With SevenNet-l3i5 (machine-learned potential), we obtain for MgZnGe2O6 in R3 a c44 of 47.25 GPa, an isotropic Poisson ratio (VRH) of 0.309, a longitudinal wave velocity of the polycrystalline aggregate of 6.889 km/s, a transverse sound velocity v_t of the polycrystalline aggregate of 3.624 km/s and an elastic Debye temperature θ_D of 555.9 K. Calculations on TaNbP2 in Imm2 (+1% strain applied along the [100] axis) with PBE yield a calculated band gap E_g of 0.0 eV. Calculations on zinc-blende boron nitride (+1.5% strain applied along the [111] axis) with PBEsol yield a calculated E_g (direct) of 8.375 eV. As measured, BN (hexagonal (h-BN), P63/mmc) has a smallest direct gap of 6.4 eV (film, 300 K, photocurrent spectroscopy). Calculations on InGaAl2O6 in R3 with PBE+D3(BJ) yield a m_h* (harmonic average over directions) of 1.863 m_0. With r2SCAN, we obtain for CdZn2Te3 in P3m1 a wavenumber of the lowest-lying optical phonon at the Brillouin zone centre (negative if imaginary) of 31.50 cm-1, an average ε_∞ of 7.809 and a long-wavelength index of refraction (isotropic average) of 2.795. Calculations on Pt2Ga3 in P-3m1 with PW91 yield a mean density of states in a window of roughly ±0.2 eV centred on E_F of 0.231 states/eV per atom. With PBEsol, we obtain for TiTaC2 in C2/m (+2.25% uniaxial strain along [001]) a V/N of 11 A^3/atom. Calculations on FeB3N4 in P-6m2 (at 1 GPa) with vdW-DF-cx yield a V/N of 9 A^3/atom.